Simulation summary

[DFT (PBE)] monoclinic MnFe7 (P2/m), (001) plane strained biaxially by +2%: unit-cell edge length a = 2.500 Å, unit-cell parameter b = 4.099 Å, cell length c = 9.193 Å, ρ = 7.900 g cm⁻³, average nearest-neighbor distance = 2.434 Å, d_min(Fe–first shell) = 2.420 Å
[DFT (PBE)] monoclinic Zr2CN (C2/c): ΔHf = -1.39 eV/atom
[DFT (PBEsol)] Cs4V2S5 (Cm), -1.6% biaxial strain in the (010) plane: average volume per atom = 38.9 A^3/atom
[MACE-MPA-0 (machine-learned potential)] Ti4Si3Ge (Fmmm), -1.2% uniaxial strain along [001]: average volume per atom = 14.8 A^3/atom
[r2SCAN+rVV10] trigonal PbSi3C2Ge2 (P3m1): density of states within about 0.2 eV of the Fermi energy = 0.164 states/eV per atom
[SCAN] orthorhombic TiSnSe4 (Cmmm) (remark: doubtful: it includes the strain energy of another functional's geometry): ΔHf = -0.62 eV/atom
[PET-OMat-S+D3(BJ) (machine-learned potential)] tetragonal silica (I-4m2), (100) plane strained biaxially by -0.75%: average volume per atom = 21.0 A^3/atom; vs measured: unstrained SiO2 (P3221): volume = 12.54 Å³/atom (diffraction)
[GFN1-xTB (tight binding)] trigonal ordered Si0.5Ge0.5 (P3m1), (11-20) plane strained biaxially by -1.5% (remark: doubtful: the gap is so narrow that the bands may be crossed or inverted): computed bandgap = 0.12 eV; vs measured: Si0.5Ge0.5 (alloy, amorphous): optical gap = 1.45 eV (film, hydrogenated a-Si,Ge:H, about 50 at.% Ge, glow discharge, Tauc plot)